How well do first-principles methods describe C3H5CdNO2S (P212121)?

Volume. Experiment gives 9.80 Å³/atom (150 K, diffraction). Calculations give 9.64 Å³/atom with r2SCAN+rVV10.